Computed values

Lu2O3 (space group Ia-3) was studied in hybrid DFT (HSE06), where its Heyd–Scuseria–Ernzerhof (HSE06) bulk modulus B equals 159 GPa, its HSE06 shear modulus G equals 75 GPa and its elastic modulus E at the HSE06 level equals 195 GPa. In the lab, it shows a bulk modulus of 161 GPa (powder, sonic resonance), a shear modulus of 69.31 GPa (Mn2O3 type, polycrystal, 293 K, 96% dense, resonance) and a Young's modulus of 180 GPa (cubic).